{"formula": "Mg4TeSe2S", "sg": "P-4m2", "case": "Ag on Mg's site", "xc": "r²SCAN+rVV10, against HSE06's band edges", "acceptor ionization energy [eV]": 1.31, "energy separation between the deepest defect level and the nearest band edge [eV]": 1.31, "peak emission energy Eem of the defect [eV]": 1.29, "classical carrier capture barrier ΔEb [eV]": 1.61}
{"formula": "langasite-type Ba₃Fe₃TaSi₂O₁₄", "xc": "HSE06", "calculated minimum direct energy gap [eV]": 4.34, "crystal density [g/cm³]": 5.17, "energy above the convex hull of competing phases [meV atom⁻¹]": -10}
{"formula": "yttrium manganese sulfide (Y₂MnS₄)", "sg": "Cmc2₁, No. 36", "expt.": "density = 3.94 g/cm³ (MnY2S4 type)", "xc": "r²SCAN+rVV10", "crystal density [g/cm³]": 4.02, "energy above the convex hull of competing phases [meV atom⁻¹]": 25, "atomization energy per atom [eV/atom]": 5.52}
{"formula": "TiPd5Ge", "sg": "P4/mmm", "case": "(112) surface", "xc": "r2SCAN", "surface energy [J/m2]": 1.5}
{"formula": "ScPd3Sn", "sg": "Cmcm", "case": "(010) surface", "xc": "r2SCAN", "surface energy [J/m2]": 1.4}
{"formula": "TiTeSe", "sg": "P3m1, No. 156", "expt.": "TiTeSe (CdI2 type, P-3m1): density = 5.79 g/cm³ (X-ray diffraction)", "xc": "r²SCAN+rVV10", "crystal density [g/cm³]": 5.66, "energy above the convex hull of competing phases [meV atom⁻¹]": -8, "atomization energy per atom [eV/atom]": 4.43, "electronic density of states at the Fermi level N(EF) [per eV per atom]": 0.34}
{"formula": "carbon diselenide (CSe₂)", "sg": "I4̄2d, No. 122", "case": "spin-paired calculation", "xc": "r2SCAN", "crystal density [g/cm³]": 4.87, "atomization energy per atom [eV/atom]": 3.50}
{"formula": "Fe₄GeAs₃", "sg": "Pm, No. 6", "xc": "r2SCAN", "bulk modulus B [GPa]": 85}
{"formula": "scandium copper antimonide (Sc₃Cu₃Sb₄)", "sg": "I4̄3d, No. 220", "case": "(100)-oriented surface", "xc": "r2SCAN", "remark": "may be polar", "surface energy [J/m2]": 0.9}
{"formula": "barium hafnium titanium oxide (Ba₄HfTi₃O₁₂)", "sg": "R3m, No. 160", "case": "spin-paired calculation", "xc": "HSE06", "ΔEf [eV/atom]": -3.3}
{"formula": "Zr₄₀Si₁₀N₂₁", "sg": "Amm2, No. 38", "case": "spin-paired calculation", "xc": "r2SCAN", "crystal density [g/cm³]": 6.47, "atomization energy per atom [eV/atom]": 6.69, "electronic density of states at the Fermi level N(EF) [per eV per atom]": 0.389}
{"formula": "lanthanum manganese gold antimonide (La₁₈Mn₈AuSb₃₆)", "sg": "C2, No. 5", "xc": "r2SCAN", "remark": "the magnetic order is undecided", "net magnetic moment μ [μ_B/atom]": 0.6}
{"formula": "AuBe8Ge7As16", "sg": "I-4", "case": "(100) surface", "xc": "r2SCAN", "surface energy [J/m2]": 0.9}
{"formula": "zirconium tin boride (Zr₅Sn₃B)", "sg": "P6₃/mcm, No. 193", "case": "(101̄0)-oriented surface", "xc": "r2SCAN", "E_vac − EF [eV]": 4.3}
{"formula": "Sr₁₆RuSi₇O₃₂(100) surface", "sg": "P1, No. 1", "xc": "r2SCAN", "remark": "may be polar", "surface energy [J/m2]": 0.9}
{"formula": "CdGaON", "sg": "Pca2₁, No. 29", "case": "Cd-site Cs (Cs(Cd))", "xc": "the study of a defect (r²SCAN, along one configuration coordinate)", "defect luminescence FWHM at room temperature [eV]": 0.43, "HR factor of the defect": 11.4}
{"formula": "barium aluminum oxide (Ba₃AlO)", "sg": "Pm3̄m, No. 221", "xc": "r2SCAN", "crystal elongation from the Wulff construction": 1, "ECS flatness": 1, "dominant facet family's share of the equilibrium crystal shape (ECS) area [%]": 54, "weighted surface energy of the Wulff shape [J/m2]": 0.464, "formation energy at a particle size of 5 nm [eV/atom]": -1.085, "Wulff crystal sphericity": 0.96}
{"formula": "BaCa6O(PO4)4", "sg": "R-3m", "case": "interstitial F", "xc": "r²SCAN, against HSE06's band edges", "donor ionization energy ΔED from the conduction band edge [eV]": 4.89, "acceptor ionization energy [eV]": 1.57, "energy separation between the deepest defect level and the nearest band edge [eV]": 1.57}
{"formula": "strontium bismuth vanadium oxide (Sr₂BiV₃O₁₁)", "sg": "P1̄, No. 2", "case": "(101)-oriented surface", "xc": "r²SCAN+U", "surface energy [J/m2]": 0.5}
{"formula": "zirconium molybdate (ZrMo₂O₈)", "sg": "P3̄m1, No. 164", "xc": "r²SCAN+rVV10", "static relative permittivity": 12}
{"formula": "CdAlBO₄", "sg": "I4̄, No. 82", "xc": "r²SCAN+rVV10", "cell volume per atom [Å³/atom]": 11}
{"formula": "hafnium tin telluride (HfSnTe₄)", "sg": "Cmc2₁, No. 36", "xc": "HSE06", "calculated bandgap energy [eV]": 0.5}
{"formula": "CoAuSn2", "sg": "P-3m1", "xc": "PBEsol", "modulus of elasticity in shear [GPa]": 48, "Young's modulus [GPa]": 128}
{"formula": "intermetallic Ti₃TaIn₂", "sg": "Cmmm, No. 65", "xc": "r²SCAN+rVV10", "bulk modulus B [GPa]": 122}
{"formula": "lutetium aluminum carbide (LuAl₃C₃)", "sg": "P6₃/mmc, No. 194", "case": "(202̄1)-oriented surface", "xc": "r2SCAN", "remark": "may be polar", "surface energy [J/m2]": 2.1}
{"formula": "lithium thallium selenide (LiTlSe)", "sg": "P4/nmm, No. 129", "case": "H at an interstitial site (Hᵢ)", "xc": "r²SCAN+rVV10, against HSE06's band edges", "energy separation between the deepest defect level and the nearest band edge [eV]": 0.27, "donor ionization energy ΔED from the conduction band edge [eV]": 0.27, "acceptor ionization energy [eV]": 0.93, "formation energy of interstitial H⁺ with the Fermi level at the valence band maximum [eV]": 0.66}
{"formula": "zircon-type terbium vanadate", "xc": "the Hubbard-I limit (on PBEsol, with multiplets scaled to measurement)", "Hubbard-I f-ion valence": 3, "energy to transfer an electron from the valence band to the f shell (Hubbard-I) [eV]": 7.0}
{"formula": "AlGeO₃", "sg": "P3̄1m, No. 162", "xc": "r2SCAN", "average sound velocity vm [km s⁻¹]": 4.63, "maximum sound velocity over all directions [km s⁻¹]": 8.99, "slowest speed of sound in any crystal direction [km s⁻¹]": 3.17, "polycrystalline specific acoustic impedance ρv_L [MRayl]": 32.4, "Cahill minimum thermal conductivity κ_min at room temperature [W m-1 K-1]": 1.36}
{"formula": "gold indium niobium oxide (AuIn₁₆Nb₁₅O₄₈)", "sg": "P1, No. 1", "xc": "r²SCAN+rVV10", "ΔEf [eV/atom]": -2.2}
{"formula": "copper hafnium selenide (Cu₂HfSe₃)", "sg": "Cc, No. 9", "xc": "an optimally tuned hybrid (PBE-based, with a spin-orbit correction)", "calculated optimally tuned hybrid-functional separation between the lowest direct gap and the fundamental gap [eV]": 0.29}
{"formula": "niobium telluride (Nb₅Te₄)", "sg": "I4/m, No. 87", "case": "(110)-oriented surface", "xc": "RPBE", "O adsorption energy (RPBE) [eV]": -0.446}
{"formula": "Zn4Se3S", "sg": "R3m", "xc": "r2SCAN", "net magnetic moment μ [μ_B/atom]": 0.0}